crystal & space group & theory & average volume per atom [Å^3/atom] & measured \\
\hline
cadmium tetraphosphide & P21/c & r²SCAN & 20.7 & volume = 20.67 Å³/atom (diffraction) \\
ordered SrSe0.2S0.8 & C2/m & r2SCAN+rVV10 & 27.8 & - \\
MnZn3Se4 & I-42m & r²SCAN & 23.4 & - \\
V4SiSe4S4 & F-43m & r²SCAN & 19.7 & - \\
ordered Mg0.5Cd0.5Se & P3m1 & r2SCAN+rVV10 & 27.2 & - \\
RhNaRb2F6 & Fm-3m & r²SCAN & 15.2 & volume = 15.31 Å³/atom (diffraction) \\
CoRb2Se2 & Ibam & r2SCAN+rVV10 & 30.9 & - \\
Ag2NiAlF7 & Imma & r2SCAN+U & 12.5 & - \\
magnesium indium sulfide & Fd-3m & r²SCAN & 22.5 & volume = 21.80 Å³/atom (diffraction) \\
ZnBe2Te3 & Cc & r²SCAN & 24.5 & - \\
antiperovskite InTb3N & - & r²SCAN & 22.5 & volume = 22.29 Å³/atom (diffraction) \\
WAlCa2O6 & P21/c & r2SCAN+U & 11.0 & - \\
AlCo2La2C & Immm & r²SCAN & 19.2 & - \\
MgBiO3 & Pnma & r²SCAN & 11.9 & - \\
MgAu2O4 & I41/a & r²SCAN & 11.8 & - \\
AlAgSi3O8 & P-1 & r²SCAN & 13.1 & - \\
V6Sr8O19 & C2 & r2SCAN+U & 12.8 & - \\
Mg5NiO6 & C2/m & r2SCAN+U & 9.2 & - \\
Zr4ON & I41md & r²SCAN & 16.1 & - \\
ScMn2Ga5 & I4/mmm & r²SCAN & 15.5 & - \\
BaCu2As2 & I4/mmm & r²SCAN & 20.8 & - \\
Gd3SbO7 & Cmcm & r²SCAN & 13.7 & - \\
VNbBa2O6 & I4/mmm & r2SCAN+U & 13.3 & - \\
Zn2Ag2F7 & Fd-3m & r²SCAN & 12.7 & - \\
Ba2SrSn2O7 & I4/mmm & r²SCAN & 15.1 & - \\
Rh3Np & Pm-3m & r²SCAN & 16.2 & volume = 16.41 Å³/atom (diffraction) \\
shandite-type Sn2Co3S2 & - & r²SCAN & 15.4 & volume = 15.54 Å³/atom (diffraction) \\
magnesium indium oxide & P4122 & r²SCAN & 12.5 & - \\
Pd2OCl2 & I41/amd & r²SCAN & 20.0 & - \\
R-Nb2O5 & C2/m & r²SCAN & 14.0 & volume = 14.64 Å³/atom (diffraction) \\
Pd3Cs2S4 & Fmmm & r2SCAN+rVV10 & 25.9 & Pd3Cs2S4 (C2/m): volume = 25.94 Å³/atom (diffraction) \\
ZrSr4N4 & P-1 & r²SCAN & 19.8 & - \\